compound, space group, case, method, result, lab value
orthorhombic Sr3CrN4, Pbca, -, DFT-r2SCAN, volume 17 Å³ per atom, "volume 17.02 Å³/atom (293 K, diffraction)"
orthorhombic K5AlS4, I222, -, DFT-HSE06, theoretical least direct gap 3.49 eV, -
trigonal BiO2, P-3m1, (0001) surface, DFT-PBE, surface energy 0.0 J/m², -
orthorhombic LaPt, Cmcm, -, r²SCAN+rVV10, formation energy -1.2 eV per atom, "formation enthalpy -199 kJ/mol, or -1.03 eV/atom (298 K, high temperature calorimetry)"
tetragonal YAgTe2, P-421m, -, DFT-r2SCAN, formation energy -1.1 eV per atom, -
F–Si–Si–H surface dimer under +2% strain, -, -, "Quantum ESPRESSO (PBE, equivalent core)", Si 2p shift of the left atom 1.03 eV; Si 2p shift of the right atom 0.10 eV, -
tetragonal Ta2NbCl7, I4/mmm, H_i center, a hydrogen-like model (on r²SCAN+rVV10's band mass), "interstitial hydrogen's acceptor level above the valence-band top 0.20 eV; defect's deepest level, from the nearer band edge 0.20 eV", -
rhombohedral SmPdCu4, R3m, -, DFT-r2SCAN, density 9.28 g/cm³; energy above competing phases 39 meV/atom; states at Fermi level 0.53 per eV per atom, -